Computed values

Task: estimate the MS0 result for orthorhombic WGeSi (Cmmm).
Answer: average DOS within approximately ±0.2 eV of the Fermi level 0.157 states/eV per atom

Q: What does HISS give for rhombohedral intermetallic PtAl4 (R-3m) (lattice fixed to that of NiAl4)?
A: The theoretical VBM–CBM gap is 0.00 eV.

Task: estimate the PBEsol result for tetragonal intermetallic ZrTa2Ti3 (P4/mmm).
Answer: theoretical VBM–CBM gap 0.00 eV

Q: What does MACE-MPA-0 (machine-learned potential) give for orthorhombic intermetallic Ta4Pd5Pt (Cmmm)?
A: The bulk modulus B0 is 196 GPa.

Q: What does TM give for hexagonal GeCu (P63/mmc)?
A: The E_form is 0.05 eV atom⁻¹.

Task: estimate the r2SCAN+D3(BJ) result for MgBr2 (R-3m).
Answer: wavenumber of the lowest-lying optical phonon at the Brillouin zone centre (negative if imaginary) 95.46 cm^-1, orientation-averaged phonon thermal conductivity at room temperature 4.508 W/mK, phonon thermal conductivity κph in the plane normal to c at room temperature 6.336 W/mK and average κL at room temperature (isotopically pure) 4.552 W/mK

Task: estimate the r2SCAN result for RhAl5 (P-62m) (remark: doubtful).
Answer: ωp ∥ c 5.221 eV

Task: estimate the PBEsol result for CrMo2Pd6Zn3 (Cmmm) (remark: not the ground state).
Answer: volume per atom 14.1 Å^3/atom

Q: What does PET-OMAD-S (machine-learned potential) give for triclinic CsTlCu2Br3Cl (P1)?
A: The bulk modulus B0 is 10 GPa.

Q: What does PET-OMat-S (machine-learned potential) give for rhombohedral Ge5SSe2Te2 (R3m) (under biaxial strain of -1% in the (0001) plane) (remark: without LO-TO splitting)?
A: The highest optical phonon frequency at Γ is 243 cm^-1.

Task: estimate the PBEsol result for tetragonal intermetallic YScCu2 (P4/mmm) (remark: without LO-TO splitting).
Answer: highest optical phonon frequency at Γ 219 cm^-1

Q: What does SCAN+rVV10 give for wurtzite-kesterite Cu2ZnSiS4 (under biaxial strain of +2.4% in the (100) plane, other dimensions fixed)?
A: The theoretical VBM–CBM gap is 1.83 eV.
Experimentally, unstrained Cu2ZnSiS4 (α, orthorhombic) has a band gap of 3.25 eV.

Task: estimate the WC result for orthorhombic In3Al2P3As2 (Imm2) (under biaxial strain of -1% in the (001) plane).
Answer: theoretical lowest direct band-gap energy E_dir 0.778 eV

Task: estimate the PBEsol result for cubic intermetallic NbPt3 (Pm-3m) (lattice fixed to that of NbCo3) (remark: without LO-TO splitting).
Answer: highest optical phonon frequency at Γ 348 cm^-1

Q: What does r2SCAN give for layered perovskite Sr2TiO4 (shear strain of +1.2% between the [110] and [001] directions) (remark: without LO-TO splitting)?
A: The highest optical phonon frequency at Γ is 564 cm^-1.
When unstrained Sr2TiO4 (I4/mmm) is measured, the highest zone-centre phonon is 578 cm⁻¹ (powder, Raman).

Q: What does GFN1-xTB (tight binding) give for rhombohedral Al5As4Sb (R3m)?
A: The volume per atom is 22.4 Å^3/atom.

Q: What does HSE06 give for tetragonal scandium aluminum nitride ScAlN2 (I41/amd) (under biaxial strain of -4.5% in the (110) plane)?
A: The relative change in the (110) interplanar spacing is 2.624 %.

Q: What does PET-OMat-S (machine-learned potential) give for CuHfN2 (I41/amd)?
A: The bulk modulus B0 is 177 GPa.

Q: What does r2SCAN+SOC give for tetragonal intermetallic BaNiSn3 (I4mm) (under biaxial strain of +1% in the (001) plane)?
A: The volume per atom is 25.9 Å^3/atom.

Q: What does r2SCAN give for cubic iron silicide FeSi (Pm-3m) (under biaxial strain of +1% in the (110) plane) (remark: without LO-TO splitting)?
A: The highest optical phonon frequency at Γ is 349 cm^-1.
When unstrained FeSi (cubic, P213) is measured, the highest zone-centre phonon is 466 cm⁻¹ (single crystal, 20 K, infrared reflectivity with Kramers-Kronig analysis).

Q: What does HISS give for tetragonal palladium nickel germanide PdNiGe (P4/nmm)?
A: The wavenumber of the lowest-lying optical phonon at the Brillouin zone centre (negative if imaginary) is 110.4 cm^-1.

Task: estimate the PET-OMat-S (machine-learned potential) result for Pd9AgAu2 (P-3m1).
Answer: volume per atom 15.9 Å^3/atom

Q: What does PBEsol give for rhombohedral intermetallic Sc2Mn3Fe (R-3m)?
A: The single-crystal elastic constant C13 is 119.3 GPa, the single-crystal elastic constant C33 is 266.1 GPa, the single-crystal elastic constant C44 is 52.44 GPa, the maximum site-projected spin moment is 1.502 μ_B, the ν_VRH is 0.371 and the longitudinal sound speed in the polycrystalline material is 6.059 km s⁻¹.

Q: What does PBEsol give for trigonal intermetallic PdAg2 (P-3m1)?
A: The average DOS within approximately ±0.2 eV of the Fermi level is 0.393 states/eV per atom.